Calculated properties

| formula | symmetry | case | theory | remark | top optical phonon [cm-1] | observed |
|---|---|---|---|---|---|---|
| wurtzite GaP | P63mc | at 1 GPa | PBEsol+D4 | without LO-TO splitting | 382 | GaP (F-43m) at ambient pressure: highest zone-centre phonon 364.8 cm⁻¹ (far-infrared ellipsometry) |
| Co3TaTi4 | P4/mmm, No. 123 | - | PBEsol | without LO-TO splitting | 323 | - |
| indium monophosphide | - | -2% biaxial strain in the (110) plane | GFN1-xTB (tight binding) | without LO-TO splitting | 348 | unstrained InP (zinc blende, F-43m): highest zone-centre phonon 302 cm⁻¹ (confocal micro-Raman) |
| ordered In0.6Al0.4P0.4Sb0.6 | R3m, No. 160 | +1.5% biaxial strain in the (0001) plane | PBEsol | without LO-TO splitting | 413 | - |
| Mg2GeO4 | Fd-3m | -1.5% uniaxial strain along [001] | HSE06 | without LO-TO splitting | 789 | unstrained Mg2GeO4 (Fd-3m): highest zone-centre phonon 777 cm⁻¹ (powder, Raman) |
| Al5NiPd4 | P4/mmm, No. 123 | - | PET-OMat-S (machine-learned potential) | without LO-TO splitting | 342 | - |
| T′-La-438 | - | - | PBEsol | doubtful; without LO-TO splitting | 507 | - |
| dibarium nitride | P4/nmm, No. 129 | on the lattice of Ba2O | r2SCAN | without LO-TO splitting | 504 | - |